Calculations on ScBN2 (P4/mmm, No. 123) with GGA-PBEsol yield an average Fermi velocity of 4.715 10⁵ m/s.
With GGA-PBEsol, we obtain for Ni4Cd3Si3 (Pm) (+0.8% biaxial strain in the (100) plane) a first-shell Cd bond distance (max.) of 3.145 Å and an out-of-plane strain normal to (100) of -0.943 %.
Calculations on TaSbO5 (I4mm, No. 107) with GGA-PBEsol yield an electron effective mass m* of 0.98 m_e.
With WC, we obtain for gamma-trisilicon tetranitride a formation energy per atom of -1.31 eV atom⁻¹. As measured, it has a formation enthalpy of -776 kJ/mol (powder, oxide melt drop solution calorimetry).
With GLLB-SC, we obtain for hafnium zirconate (HfZrO4) (Pmmn, No. 59) (under biaxial strain of +2% in the (001) plane, other dimensions fixed) (remark: doubtful) a direction-averaged hole mass m_h (harmonic mean) of 1.273 m_e.
Calculations on AlAg (P-6m2, No. 187) with MACE-MPA-0 (machine-learned potential) yield a lowest zone-centre optic mode frequency (negative when imaginary) of 116.1 cm-1.
Calculations on Y4Sb2Te3 (P-43m) with r²SCAN yield a density ρ of 4.405 g/cm³, a mean nearest-neighbor separation of 3.021 Å, an a-axis length of 7.180 Å and a ⟨d⟩ from the Sb site to its 4 NNs of 3.109 Å.
Calculations on GaInS2 (I222, No. 23) with SevenNet-0 (machine-learned potential) yield a formation energy per atom of -0.45 eV atom⁻¹.
Calculations on Hf2SiC3 (Cm, No. 8) with GGA-PBEsol yield a density ρ of 9.817 g/cm³, a mean nearest-neighbor separation of 1.862 Å, an a-axis length of 10.52 Å, a lattice constant b of 2.950 Å, a unit cell dimension c of 5.282 Å and a conventional unit-cell parameter β of 119.6 °.
With GGA-PBE, we obtain for zincblende titanium(IV) carbide a density ρ of 3.760 g/cm³, a mean nearest-neighbor separation of 2.048 Å, an a-axis length of 4.729 Å and a ⟨d⟩ from the Ti site to its 4 NNs of 2.048 Å. As measured, TiC (cubic, Fm-3m) has a density of 4.94 g/cm³ (single crystal, 298 K).
With GGA-PBE, we obtain for PbSi4C5 (R3m, No. 160) a formation energy per atom of 0.25 eV atom⁻¹.
With GGA-PBE, we obtain for Zn13Fe4Si4 (F-43m, No. 216) a magnetic moment per atom of 0.00 μ_B/atom.
Calculations on AlGaYN3 (Imm2, No. 44) with GGA-PBEsol yield a formation energy per atom of -0.98 eV atom⁻¹.
Calculations on BaFCl (P4/nmm, No. 129) (+0.75% equibiaxial strain in (001)) with GGA-PBEsol yield an electron effective mass m* of 0.55 m_e.
Calculations on InPS4 (I-4, No. 82) (at 4 GPa) with PET-OMAD-S+D3(BJ) (machine-learned potential) yield a mean atomic volume of 20.0 Å3/atom. Measurements on InPS4 (I-4) at ambient pressure find a volume of 23.87 Å³/atom (diffraction).
With GGA-PBEsol, we obtain for Co2Mg9Ca (P6/mmm, No. 191) (-1.6% [1-100] uniaxial strain) a mean atomic volume of 22.0 Å3/atom.